Calculated properties

| Formula | Symmetry | Theory | Remark | Result | measured |
|---|---|---|---|---|---|
| tetragonal Li2AcV2O6 | I4/mmm, No. 139 | r2SCAN meta-GGA | - | largest site-resolved magnetic moment 0.78 μB; magnetization 0.00 T; magnitude of the spin polarisation P at the Fermi energy 0.00 %; FM stabilisation energy against the most favourable competing order -24 meV per magnetic atom | - |
| rhombohedral HgGeTe2 | R-3m, No. 166 | r2SCAN+rVV10 | - | mass per unit volume 8.21 g/cm^3; energy relative to competing phases 63 meV/atom; cohesive energy 2.50 eV per atom; D(EF) 0.38 per eV per atom | - |
| orthorhombic Pd8Si | Pmmn, No. 59 | r2SCAN meta-GGA | - | mass per unit volume 10.76 g/cm^3; energy relative to competing phases 50 meV/atom; cohesive energy 4.39 eV per atom; D(EF) 0.68 per eV per atom | - |
| Mg3CrTi2N6 | P2/c | DFT (PBEsol) | - | net spin moment 0.00 μ_B/atom | - |
| triclinic GeTeS4 | P1, No. 1 | r2SCAN+rVV10 | - | E_form -0.12 eV per atom | - |
| tetragonal CeMnInCl6 | P42nm, No. 102 | a test of r2SCAN+U's magnetic order (no splitting calculated) | not an altermagnet | mean altermagnetic spin-splitting energy calculated with the HSE06 hybrid functional 0.000 eV | - |
| tetragonal MnFeN2 | I-42d, No. 122 | DFT (PBEsol) | - | compression modulus 283 GPa | - |
| rhombohedral V4TcO8 | R3m, No. 160 | r2SCAN meta-GGA | - | compression modulus 154 GPa | - |
| trigonal VSiF7 | P-3, No. 147 | r2SCAN+U+rVV10 | the magnetic order is undecided | largest site-resolved magnetic moment 1.54 μB; magnetization 0.18 T; FM stabilisation energy against the most favourable competing order 0.0 meV per magnetic atom | - |
| orthorhombic SrNiN | Pnma, No. 62 | DFT (PBEsol) | - | E_form -0.55 eV per atom | - |
| tetragonal Cu3AsS4 | I-42m, No. 121 | HSE06 hybrid DFT | - | calculated band-gap energy 0.74 eV | band gap 1.2 eV |
| Ca3RuInP4 | P2/m | r2SCAN meta-GGA | - | E_form -0.94 eV per atom | - |